Calculated properties

tetragonal Ba3Lu2O5Te [#123] was studied in HSE06, where its theoretical Eg^dir equals 3.00 eV.
orthorhombic BiSc3O7 [#63] was studied in HSE06, where its theoretical Eg^dir equals 3.53 eV, its D_calc equals 5.77 g/cm³ and its energy relative to competing phases equals 153 meV atom⁻¹.
monoclinic Ag2MgGeS4 [#7] was studied in HSE06, where its theoretical Eg^dir equals 2.60 eV, its D_calc equals 4.04 g/cm³ and its energy relative to competing phases equals -18 meV atom⁻¹.
Within HSE06, monoclinic Sr2Mn3O8 [#12] is found to have a theoretical Eg^dir of 3.37 eV.
Within HSE06, tetradymite-type Sb2Te2Se is found to have a theoretical Eg^dir of 0.35 eV. Experimentally, it has a band gap of 0.34 eV (296 K, optical transmission).
Within HSE06, Ag3VO4 [C2/c] is found to have a theoretical Eg^dir of 2.46 eV and a theoretical band gap with SOC of 2.04 eV.
Within HSE06, tetragonal ZnIn2SnP4 [#121] is found to have a theoretical Eg^dir of 1.52 eV and a theoretical band gap with SOC of 1.49 eV.
Within HSE06, monoclinic Ag2CdSiTe2Se2 [#5] is found to have a theoretical Eg^dir of 1.27 eV.